Computed values

At the revPBE level, HfW2N3 (space group #164) (at a pressure of 16 GPa) shows a DOS near E_F (about ±0.2 eV) of 0.395 states/eV per atom. According to LAK, MnP-type FeAs (space group Pnma) (remark: doubtful) has a DOS near E_F (about ±0.2 eV) of 0.073 states/eV per atom. At the DFT-r2SCAN level, MgSeO4 (space group #63) (under biaxial strain of -1.5% in the (001) plane) shows a calculated lowest direct bandgap of 3.705 eV. According to DFT (LDA), rock-salt TiN (uniaxial strain ∥ [001]: +1%) (remark: without LO-TO splitting) has a highest optical phonon frequency at Γ of 557 cm⁻¹. According to MACE-MPA-0 (machine-learned potential), Fe2Co2PtNi (space group #99) (remark: without LO-TO splitting) has a highest optical phonon frequency at Γ of 239 cm⁻¹. At the DFT (LDA) level, B1 LiF (uniaxial strain ∥ [001]: +0.8%) shows an electron effective mass m* of 0.97 m₀. As measured, unstrained MgO (Fm-3m) has a longitudinal speed of sound of 9.65 km/s (295 K, Voigt-Reuss-Hill average of measured elastic constants). As measured, unstrained MgO (periclase, Fm-3m) has a transverse speed of sound of 5.964 km/s (polycrystal, 307.6 K) and a Debye temperature of 936 K (298 K, from elastic constants, from room-temperature elastic moduli). As measured, unstrained MgO (rock salt, Fm-3m) has a Poisson's ratio of 0.185 (300 K, Hill average of single-crystal constants, ultrasonic pulse). At the DFT-PBEsol level, wurtzite MgO (space group P63mc) (on the lattice of ZnO) shows an elastic modulus C33 of 175.3 GPa, an elastic modulus C44 of 48.91 GPa, a Poisson's ratio (Voigt–Reuss–Hill average) of 0.326, a longitudinal wave velocity of the polycrystalline aggregate of 8.198 km s⁻¹, a transverse elastic wave velocity in the polycrystal of 4.168 km s⁻¹ and an elastic Debye temperature θ_D of 609.8 K. According to GFN1-xTB (tight binding), h-BN (space group #194) (uniaxial strain ∥ [1-100]: +1.6%) (remark: doubtful) has a m_h* (harmonic average over directions) of 1.265 m₀.